DFT results

When Mg$_{2}$SnCdS$_{4}$ (C2/m) is calculated with HLE17, the effective mass of electrons is 0.38 m₀.

When CmPt$_{2}$ (Fd$\bar{3}$m) (-0.5% [111] uniaxial strain) is calculated with hybrid DFT (HSE06), the calculated E$_{gap}$ is 0.00 eV.

We ran PET-OMat-S (machine-learned potential) on WRhNiAg (P4mm) (remark: without LO-TO splitting) and found that its highest optical phonon frequency at Γ is 224 cm⁻¹.

We ran rev-vdW-DF2 on W$_{2}$NiAg (Pmm2) (at 4 gigapascals) and found that its density of electronic states g(E) within roughly 0.2 eV on either side of the Fermi level is 0.707 states/eV per atom and its ⟨v$_{F}$⟩ is 3.657 10⁵ m/s.

We ran DFT (r2SCAN) on MoRuCu (I4mm) and found that its density of electronic states g(E) within roughly 0.2 eV on either side of the Fermi level is 0.892 states/eV per atom and its ⟨v$_{F}$⟩ is 2.581 10⁵ m/s.

When PbTiSe$_{3}$ (Amm2) is calculated with DFT-PBEsol, the directional harmonic mean hole mass ⟨1/m$_{h}$*⟩⁻¹ is 0.765 m₀.

We ran PBEsol+SOC on Rb$_{2}$CuNiCl$_{6}$ (P$\bar{3}$m1) ((0001) plane strained biaxially by +2%) and found that its maximum local spin moment is 1.451 μ_B and its magnitude of the largest atomic orbital magnetic moment is 0.149 μ_B.

When SiGe$_{4}$C$_{3}$ (I$\bar{4}$2m) ((100) plane strained biaxially by +1.5%) is calculated with PET-MAD-S 1.6 (machine-learned potential), the elastic strain energy is 4.931 meV per atom and the average in-plane stress (σ$_{xx}$ + σ$_{yy}$)/2 (tensile > 0) is 3.634 GPa.

We ran AM05 on Li$_{2}$BaCd$_{2}$Ge$_{2}$ (R$\bar{3}$m) and found that its density of electronic states g(E) within roughly 0.2 eV on either side of the Fermi level is 0.255 states/eV per atom.

We ran SevenNet-l3i5 (machine-learned potential) on Cu$_{6}$SbSn (P$\bar{6}$m2) (remark: without LO-TO splitting) and found that its highest optical phonon frequency at Γ is 204 cm⁻¹.

We ran hybrid DFT (HSE06) on Pd3Si (Pm-3m) (remark: without LO-TO splitting) and found that its highest optical phonon frequency at Γ is 245 cm⁻¹.

When α-NiMoO$_{4}$ is calculated with r2SCAN+rVV10, the V/N is 12.0 Å3/atom.

We ran hybrid DFT (HSE06) on Al (P6/mmm) and found that its V/N is 18.6 Å3/atom. In experiments on Al (Fm-3m), the volume is 16.60 Å³/atom (diffraction).

When TeF6 (Im-3m) (at 6 GPa) is calculated with rev-vdW-DF2, the calculated E$_{gap}$ is 3.12 eV.

When LiMgSc$_{8}$Cu$_{2}$Zn$_{4}$ (P2/m) is calculated with DFT (r2SCAN), the density of electronic states g(E) within roughly 0.4 eV on either side of the Fermi level is 0.806 states/eV per atom.

We ran DFT-PBEsol on Fe3CuN (Pm-3m) and found that its second-order elastic constant C$_{44}$ is 87.93 GPa, its maximum local spin moment is 1.564 μ_B, its Poisson's ratio (Voigt–Reuss–Hill average) is 0.295, its longitudinal sound speed in the polycrystalline material is 6.372 km/s, its transverse sound velocity v$_{t}$ of the polycrystalline aggregate is 3.437 km/s and its Debye temperature Θ$_{D}$ from the average sound velocity is 529.1 K.